DFT results

HSEsol gives Sr2HfO4 (I4/mmm) (at 15 GPa) a computed minimum vertical band gap of 5.325 eV.
HSE06 predicts that SrBaCl4 (P4/mmm) has a computed minimum vertical band gap of 6.485 eV.
mBJ gives Ca2SrBaP2O (I4mm) a computed minimum vertical band gap of 1.594 eV.
HSE06 predicts that Y6WO12 (R-3) (at 4 GPa) has a computed minimum vertical band gap of 4.522 eV and a median photon energy of the optical transitions of 10.45 eV.
TASK gives GeN (Pnnm) (remark: doubtful: the result may owe much to the strain of another method's geometry) a computed minimum vertical band gap of 1.769 eV.
DSH gives fergusonite lanthanum niobate a computed minimum vertical band gap of 6.783 eV. In the lab, LaNbO4 (C2/c) shows a band gap of 4.35 eV (monoclinic fergusonite, powder, UV-vis diffuse reflectance).
HSE06 gives AlGa2In2Sb5 (C222_1) a computed minimum vertical band gap of 0.748 eV.
optB88-vdW predicts that BiAgRbCs (Amm2) has a computed minimum vertical band gap of 0.701 eV.
mBJ predicts that Ba2TlNbO6 (R-3) (+1.6% uniaxial strain along [0001]) has a computed minimum vertical band gap of 3.349 eV.
r2SCAN-L predicts that Au2AlBSe4 (I-4) has a computed minimum vertical band gap of 0.552 eV.
HISS predicts that CH7P7O4 (Pc) (biaxially strained by +2% in the (100) plane) has a computed minimum vertical band gap of 2.516 eV and an orientationally averaged effective hole mass (harmonic average) of 1.702 m_0.
HSE06 predicts that GaLuO3 (Imma) has a computed minimum vertical band gap of 5.365 eV.